compound  symmetry  experiment  theory  result
monoclinic AgSnBr3  Cm, monoclinic  -  r²SCAN+rVV10  V/N 30.1 A^3/atom
TiMnP  Pnma  -  r2SCAN  shear modulus G 123 GPa; E-modulus 295 GPa
CrNi2Ga2  P4/nmm  -  r2SCAN  formation energy -0.27 eV per atom
(301) orthorhombic TcAs3 surface  Pnma, orthorhombic  -  r2SCAN  surface energy σ 1.06 J m-2
Ba2MnF7  P21/c  -  r²SCAN+U  magnetization M 0.00 Bohr magnetons per atom
orthorhombic Fe2Ga2Te5  Pmmn, orthorhombic  -  r²SCAN+rVV10  density ρ 5.62 g cm⁻³; cohesive energy per atom 3.34 eV per atom; DOS(EF) 0.504 per eV per atom
triclinic Co2Sc2Se5  P-1, triclinic  -  r²SCAN+rVV10  magnetization M 0.00 Bohr magnetons per atom
tetradymite-type Bi2Te2Se  R-3m  formation enthalpy = -101.6 kJ/mol (powder, 298 K, EMF of concentration cells)  rev-vdW-DF2  formation energy -0.29 eV per atom
orthorhombic Mo3GaC2  Pmm2, orthorhombic  -  r2SCAN  V/N 12.1 A^3/atom
rhombohedral TaNbC2  R-3m, rhombohedral  -  r2SCAN  r2SCAN full-QHA average linear CTE at room temperature 6.5 ×10⁻⁶ K⁻¹; fraction of the positive contribution to thermal expansion canceled by modes with negative Grüneisen parameters at room temperature (r2SCAN) 0.00 %
BaTi(BO3)2  R-3  -  HSE06  computed smallest direct gap 4.21 eV
Co3Ni4  I4/mmm  -  r2SCAN  computed band gap 0.00 eV
orthorhombic Mn2HfSe4  Pbam, orthorhombic  -  r²SCAN+rVV10  maximum local moment m_max 4.28 μB; net magnetization 0.00 T; energy advantage of parallel spin alignment over the best alternative arrangement -139 meV per magnetic atom
tetragonal Ga2GeSb  I-42d, tetragonal  -  r²SCAN+rVV10  V/N 25.4 A^3/atom
monoclinic Rb5ZnGeBr3  P21/m, monoclinic  -  r2SCAN  V/N 39.6 A^3/atom
tetragonal SiN2  I-4m2, tetragonal  -  r2SCAN  computed band gap 0.87 eV